BaLa2ZnO5 (I4/mcm): theory against experiment

Lattice constant a: calculated: DFT-LDA 6.774 Å; DFT (PBEsol) 6.837 Å; DFT (PBE) 6.94 Å; r²SCAN+D3 6.879 Å; B3LYP 6.983 Å; PBE0 6.892 Å; r²SCAN+rVV10 6.875 Å; HSE06 hybrid DFT 6.892 Å; HSE06+D3 6.811 Å; r2SCAN meta-GGA 6.904 Å; BLYP 7.04 Å; r²SCAN+D4 6.886 Å; PBE+D3 6.881 Å; RPBE 7.013 Å | expt.: 6.91 Å (diffraction); 6.909 Å (diffraction); 6.91 Å (tetragonal, x-ray powder Rietveld refinement)
Static dielectric constant: calculated: HSE06+D3 26.9; revPBE+D3 34.2; HSE06 hybrid DFT 33.7; revPBE 50.5; r²SCAN+D4 29.9; r²SCAN+D3 28.9; r2SCAN meta-GGA 31; B3LYP 39.6; r²SCAN0 27.9; DFT (PBE) 41.2; r²SCANh 29.6; DFT-LDA 28.9; PBE0 32.8; DFT (PBEsol) 32.87 | expt.: 20.3 (ceramic, at microwave frequency)